When tetragonal SrNa2SiTe4 [I-42m] is calculated with DFT-HSE06, the mean electron mass is 0.37 m_e.

When orthorhombic Bi2S2BrI [Pmm2] is calculated with rev-vdW-DF2, the volume is 33.9 Å³/atom.

We ran DFT-HSE06 on B20 NiSi [P213] (remark: without LO-TO splitting) and found that its top optical phonon is 384 cm-1. In the lab, NiSi (Pnma) shows a highest zone-centre phonon of 398 cm⁻¹ (film, Raman scattering at room temperature).

When trigonal SrLaAg2Ge2 [P-3m1] is calculated with SevenNet-l3i5 (machine-learned potential), the lowest optical phonon at the zone centre (negative if imaginary) is 34.26 cm⁻¹.